formula & space group & case & experimental value & method & remark & volume per atom [Å3/atom] \\
\hline
MgRh$_2$Ga & Fm$\bar{3}$m, cubic & - & - & N12 & - & 13.8 \\
α-SnS & Pnma & +2.4% biaxial strain in the (010) plane & unstrained SnS (Pnma): volume 24.54 Å³/atom (diffraction) & r2SCAN & - & 26.5 \\
Sc$_2$GeSe & R$\bar{3}$m, rhombohedral & - & - & r2SCAN & - & 20.9 \\
TaIrSi$_2$ & Pmc2$_1$, orthorhombic & - & - & MS2 & - & 14.4 \\
W$_2$STe$_2$Se & Cm, monoclinic & - & - & rVV10 & doubtful: it relaxed to a cell whose proportions differ from the given one's by over 8% & 23.2 \\
BeZnSn2As4 & I-42m & - & - & PET-OMAD-S (machine-learned potential) & - & 23.5 \\
AgTaO$_3$ & R$\bar{3}$c, rhombohedral & - & AgTaO3 (R3c): volume 12.10 Å³/atom (diffraction) & r2SCAN & - & 12.1 \\
AgSbS & Pmn2$_1$, orthorhombic & - & - & LDA & - & 22.1 \\
LaYAuZn & F$\bar{4}$3m, cubic & - & - & PET-MAD-S 1.6 (machine-learned potential) & - & 24.6 \\
SrCr$_2$C$_2$ & I4/mmm, tetragonal & - & - & PET-OMat-S (machine-learned potential) & - & 14.2 \\
VCu & Pm-3m & - & - & LDA & - & 12.1 \\
MoZn$_8$ & I4/mmm, tetragonal & - & - & PBEsol & - & 13.9 \\
SiGe$_3$ & R3m, rhombohedral & -1.5% biaxial strain in the (0001) plane & - & HSE06 & - & 21.6 \\
MgYAuAg & F-43m & - & - & PBEsol & - & 20.1 \\
CsNaHgF$_6$ & P312, trigonal & - & - & r²SCAN+SOC & - & 21.0 \\
Zr$_2$Ta$_2$AgAu & P4mm, tetragonal & - & - & EAM (force field) & doubtful: it relaxed to a cell whose proportions differ from the given one's by over 8% & 19.7 \\
GeS2 & Pnnm & - & GeS2 (I-42d): volume 22.88 Å³/atom (diffraction) & SCAN & - & 22.1 \\
CdRuF$_6$ & R$\bar{3}$, rhombohedral & - & - & r2SCAN & doubtful: two programs disagree under PBEsol & 13.9 \\
ZnCuP & P-62m & - & - & PBEsol & - & 13.6 \\
hawleyite (CdS) & - & -1% biaxial strain in the (110) plane & unstrained CdS (F-43m): volume 24.81 Å³/atom (diffraction) & r²SCAN-L & - & 25.4 \\
rock-salt MgSe & Fm-3m & -1% uniaxial strain along [111] & - & PET-OMat-S (machine-learned potential) & - & 20.8 \\
LaK2RbBr6 & R3 & (0001) biaxial strain, ε = +0.5% & - & MACE-MPA-0+D3(BJ) (machine-learned potential) & - & 41.0 \\
RbYIn$_2$Cl$_6$ & R3, rhombohedral & - & - & r2SCAN & - & 34.2 \\
Ti$_2$Se & P6$_3$/mmc, hexagonal & - & Ti2Se (Pnnm): volume 16.46 Å³/atom (diffraction) & SCAN & - & 17.5 \\